First-principles data

NdCuSi [No. 194]
functional: r²SCAN
density of states within about 0.2 eV of the Fermi energy: 0.409 states/eV per atom
spin polarisation in the vicinity of the Fermi level: 67.76 %
maximum site-projected spin moment: 3.092 Bohr magnetons

SnSTe [No. 187], in the TiSTe lattice
functional: HSE06
density of states within about 0.2 eV of the Fermi energy: 0.347 states/eV per atom

Ag4Pd2GaAl [No. 187]
functional: AM05
density of states within about 0.2 eV of the Fermi energy: 0.392 states/eV per atom

ZrTiC2 [P-3m1]
functional: LDA
density of states within about 0.2 eV of the Fermi energy: 0.154 states/eV per atom

Sc4NO3 [Pm-3m]
functional: AM05
density of states within about 0.2 eV of the Fermi energy: 0.310 states/eV per atom

TiCuZnAl [No. 47]
functional: GGA-PBEsol
density of states within about 0.2 eV of the Fermi energy: 0.685 states/eV per atom
mean carrier speed at the Fermi energy: 3.630 10⁵ m/s
modulus of rigidity (Hill average): 60.88 GPa
isotropic Young's modulus in the Voigt–Reuss–Hill (VRH) scheme: 157.3 GPa
Voigt-Reuss-Hill Poisson ratio ν_VRH: 0.291
vL (polycrystal): 5.856 km s⁻¹

Li [No. 229]
functional: HSE06
density of states within about 0.2 eV of the Fermi energy: 0.399 states/eV per atom
mean carrier speed at the Fermi energy: 10.16 10⁵ m/s

Hf3S2Se3Te [P3m1], -2.4% biaxial strain in the (0001) plane, other dimensions held
functional: optB88-vdW
density of states within about 0.2 eV of the Fermi energy: 0.178 states/eV per atom

TiVCr4 [No. 216], in the TiTaCr4 lattice
functional: r²SCAN
density of states within about 0.2 eV of the Fermi energy: 0.658 states/eV per atom

NbMo4 [No. 166]
functional: WC
density of states within about 0.2 eV of the Fermi energy: 0.496 states/eV per atom

BaPdAsO6 [No. 149]
functional: r2SCAN+rVV10
density of states within about 0.2 eV of the Fermi energy: 0.595 states/eV per atom

PrMnSi [P4/nmm]
functional: HSE06
density of states within about 0.2 eV of the Fermi energy: 0.779 states/eV per atom
spin polarisation in the vicinity of the Fermi level: 36.07 %
maximum site-projected spin moment: 2.490 Bohr magnetons
experiment: PrMnSi (Pmmn): ordered moment 2.86 μB (for Mn, 2 K, neutron powder diffraction)

Hg4LaCd [No. 123]
functional: SCAN
density of states within about 0.2 eV of the Fermi energy: 0.579 states/eV per atom

CrNbC2 [No. 25]
functional: r2SCAN+rVV10
density of states within about 0.2 eV of the Fermi energy: 0.757 states/eV per atom
mean carrier speed at the Fermi energy: 2.680 10⁵ m/s

ZrSnS2Te2 [No. 156], [11-20] axis strained uniaxially by +0.75%
functional: HSE06+D3(BJ)
density of states within about 0.2 eV of the Fermi energy: 0.086 states/eV per atom
E_strain: 0.299 meV atom⁻¹
longitudinal stress in uniaxial tension (+) or compression (−): 0.538 GPa

AlNb2B6 [No. 191]
functional: HSE06
density of states within about 0.2 eV of the Fermi energy: 0.208 states/eV per atom

Ti2GeSi2 [Immm], on the lattice of Ti2PtSi2
functional: TM
density of states within about 0.2 eV of the Fermi energy: 0.674 states/eV per atom

TaMnIrNi [No. 47]
functional: GGA-PBEsol
density of states within about 0.2 eV of the Fermi energy: 0.845 states/eV per atom
mean carrier speed at the Fermi energy: 3.285 10⁵ m/s
spin polarisation in the vicinity of the Fermi level: 8.57 %
modulus of rigidity (Hill average): 129.1 GPa
isotropic Young's modulus in the Voigt–Reuss–Hill (VRH) scheme: 327.2 GPa
maximum site-projected spin moment: 1.895 Bohr magnetons

Nb4B2SnP [P-6m2]
functional: HSE06
density of states within about 0.2 eV of the Fermi energy: 0.300 states/eV per atom

CdHgMn2Te4 [P3m1]
functional: GGA-PBEsol
remark: not the ground state
density of states within about 0.2 eV of the Fermi energy: 0.173 states/eV per atom
spin polarisation in the vicinity of the Fermi level: -70.14 %
maximum site-projected spin moment: 4.422 Bohr magnetons

SnGe2 [No. 164], biaxially strained by +1% in the (0001) plane
functional: WC
density of states within about 0.2 eV of the Fermi energy: 0.069 states/eV per atom

Pt2ZrS4Te2 [No. 156]
functional: LDA
density of states within about 0.2 eV of the Fermi energy: 0.244 states/eV per atom

Nb4C2SeSTe2 [No. 8]
functional: optPBE-vdW
density of states within about 0.2 eV of the Fermi energy: 0.175 states/eV per atom

Ti2NiB2 [No. 127]
functional: GGA-PBEsol
density of states within about 0.2 eV of the Fermi energy: 0.650 states/eV per atom
modulus of rigidity (Hill average): 160.1 GPa
isotropic Young's modulus in the Voigt–Reuss–Hill (VRH) scheme: 389.9 GPa
stiffness matrix element C11: 414.3 GPa
stiffness matrix element C12: 87.63 GPa
stiffness matrix element C13: 180.3 GPa

Ba-I
functional: HSEsol
density of states within about 0.2 eV of the Fermi energy: 1.055 states/eV per atom
mean carrier speed at the Fermi energy: 4.448 10⁵ m/s

VMoN [No. 74], in the TiMoN lattice
functional: GAM
density of states within about 0.2 eV of the Fermi energy: 0.644 states/eV per atom

Sc2NiAl [No. 123], in the Sc2NiIn lattice
functional: r²SCAN
density of states within about 0.2 eV of the Fermi energy: 0.588 states/eV per atom

VAl [No. 65]
functional: r2SCAN+D3(BJ)-ATM
density of states within about 0.2 eV of the Fermi energy: 0.550 states/eV per atom
mean carrier speed at the Fermi energy: 3.914 10⁵ m/s
direction-averaged Drude plasma frequency: 4.692 eV
directionally averaged resistivity–mean free path product: 11.78 10⁻¹⁶ Ω m²

SrCuAsF [No. 129], shear strain of +1.12% between the [100] and [001] directions
functional: LDA
density of states within about 0.2 eV of the Fermi energy: 0.379 states/eV per atom

TaWSe3S [No. 6], biaxially strained by +0.75% in the (001) plane
functional: LDA
density of states within about 0.2 eV of the Fermi energy: 0.499 states/eV per atom

VMnIrNi [No. 47]
functional: WC
remark: doubtful
density of states within about 0.2 eV of the Fermi energy: 0.930 states/eV per atom
mean carrier speed at the Fermi energy: 2.954 10⁵ m/s
spin polarisation in the vicinity of the Fermi level: -0.61 %
maximum site-projected spin moment: 2.423 Bohr magnetons

FeCo2Al4 [No. 139]
functional: optB88-vdW
density of states within about 0.2 eV of the Fermi energy: 0.436 states/eV per atom
spin polarisation in the vicinity of the Fermi level: 9.98 %
maximum site-projected spin moment: 0.138 Bohr magnetons